{"formula": "CuSO4", "case": "N substituting for O (1-fold site) in a sheet, 1 in 16", "xc": "SOGGA", "remark": "not the ground state; doubtful: it includes the strain energy of another functional's geometry", "substitution energy [eV]": 3.46}
{"formula": "Pb2SnSeTe2", "sg": "P3m1", "xc": "PBEsol", "elastic constant C33 [GPa]": 69.11, "elastic constant C44 [GPa]": 47.43, "Poisson's ratio (Hill average)": 0.249, "longitudinal speed of sound in a polycrystal [km/s]": 3.337, "transverse speed of sound in a polycrystal [km/s]": 1.929, "elastic Debye temperature [K]": 203.2}
{"formula": "Ba4O9Ta2", "sg": "P6_3/m", "xc": "HSE06", "lattice constant a [Å]": 6.096, "lattice constant c [Å]": 16.50, "lab value": "a = 6.189, c = 16.128 Å (diffraction)"}
{"formula": "anti-Th3P4-type Sb3Y4", "xc": "PBEsol", "density of states within about 0.4 eV of the Fermi level [states/eV per atom]": 0.869}
{"formula": "In4PAs3", "sg": "Pmn21", "case": "(100) surface, 4.3 Å film", "xc": "HSE06", "computed smallest direct gap [eV]": 2.320}
{"formula": "C2MoSi", "sg": "P-4m2", "case": "neutral vacancy on the Mo sublattice (V_Mo), relative to the pure elements, supercell of 32 atoms", "xc": "PET-OMAD-S (machine-learned potential)", "formation energy [eV]": 1.91}
{"formula": "Ca2GaPt2Sn3", "sg": "Cm", "xc": "r2SCAN", "lowest optical phonon at the zone centre (negative if imaginary) [cm⁻¹]": 56.60}
{"formula": "KCrS2 (potassium chromium disulfide)", "sg": "R3m", "case": "Sn substituting for Cr (Sn_Cr), 1 out of 7", "xc": "HSE06", "computed widest gap near the Fermi level [eV]": 1.415, "computed gap between filled and empty levels [eV]": 0.937, "net spin moment of the cell [μB]": 17, "largest spin moment on one atom [μB]": 3.075}
{"formula": "MgAg2SnSe4", "sg": "I-42m", "xc": "HSE06", "computed band gap [eV]": 1.08}
{"formula": "C2SbSnZr4(11-20) slab", "sg": "P-6m2", "case": "6.7 Å thick", "xc": "r2SCAN", "mean distance to the nearest neighbour [Å]": 2.386, "distance between the film's outermost nuclei [Å]": 5.827, "shortest distance between two atoms [Å]": 2.158}
{"formula": "RbBrCl2", "sg": "P63/mmc", "case": "Te substituting for Br, 1 in 8", "xc": "PBEsol+SOC", "net spin moment of the cell [μB]": 1.007, "largest spin moment on one atom [μB]": 0.429, "largest orbital moment on one atom, in size [μB]": 0.401}
{"formula": "C2N2TaTi3(11-20) slab", "sg": "R-3m", "case": "4.6 Å thick", "xc": "HSE06", "density of states within about 0.2 eV of the Fermi level [states/eV per atom]": 0.297}
{"formula": "Ir2LaO14Y5", "sg": "C2/m", "xc": "PBEsol", "volume [Å³ per atom]": 12.8}
{"formula": "Ge3Si5", "sg": "I-42m", "case": "As substituting for Ge (site 1 of 2), 1 in 24", "xc": "optB88-vdW", "computed widest gap near the Fermi level [eV]": 0.522, "computed gap between filled and empty levels [eV]": 0.000}
{"formula": "MgAgSn", "sg": "F-43m", "xc": "r2SCAN+SOC", "density of states within about 0.2 eV of the Fermi level [states/eV per atom]": 0.346, "mean Fermi velocity [10⁵ m/s]": 9.905}
{"formula": "Li2SiS3", "sg": "Cc", "xc": "HSE06", "formation energy [eV per atom]": -1.15}